C54 TiSi2 (Fddd), (010) surface, 10.2 Å film by BLYP => calculated VBM–CBM gap 0.00 eV [expt.: bulk TiSi2 (Fddd): band gap 0 eV (a metal, no gap)]